orthorhombic Cs2Cu2SnSe2S2 in Ima2, orthorhombic | r²SCAN+rVV10 | calculated bandgap: 1.28 eV
orthorhombic Sr4SiTeS in I2_12_12_1, orthorhombic | hybrid DFT (HSE06) | calculated bandgap: 1.24 eV
perovskite barium zirconium sulfide | hybrid DFT (HSE06) | calculated bandgap: 1.80 eV; vs experimental value: band gap 1.85 eV (distorted perovskite, ceramic, optical measurement)
Be2TeO5 in C2/c | hybrid DFT (HSE06) | calculated bandgap: 4.55 eV
Ag32AsO16N15S8 in P1 | r²SCANh | calculated bandgap: 1.75 eV
monoclinic AgGa15O16F16 in C2, monoclinic, non-spin-polarized | r²SCAN+rVV10 | calculated bandgap: 0.80 eV
rhombohedral TlLaSc7In7F48 in R3, rhombohedral | r²SCAN0 | calculated bandgap: 8.33 eV
orthorhombic LaBe3H9 in C222_1, orthorhombic | DD-r²SCANH with spin-orbit coupling | calculated bandgap: 5.34 eV
tetragonal SrTi8NbGa26AlO5 in I4mm, tetragonal | DFT (r2SCAN) | calculated bandgap: 0.00 eV
trigonal MgAl28O42 in P3, trigonal | DFT (r2SCAN) | calculated bandgap: 1.90 eV
orthorhombic MgBe3TeSe3 in Pmn2_1, orthorhombic | hybrid DFT (HSE06) | calculated bandgap: 3.63 eV
monoclinic Ce3BiGe4O16 in C2, monoclinic | hybrid DFT (HSE06) | calculated bandgap: 0.21 eV
alpha-Y2Si2O7 in P-1 | r²SCAN+rVV10 | calculated bandgap: 5.43 eV
triclinic AlAsI4Br2 in P-1, triclinic | hybrid DFT (HSE06) | calculated bandgap: 2.77 eV
RbCa2Th2Ti4VO16 in P21/c | DFT (r2SCAN) | calculated bandgap: 0.25 eV
triclinic Mo4Sb2O17 in P-1, triclinic | hybrid DFT (HSE06) | calculated bandgap: 2.52 eV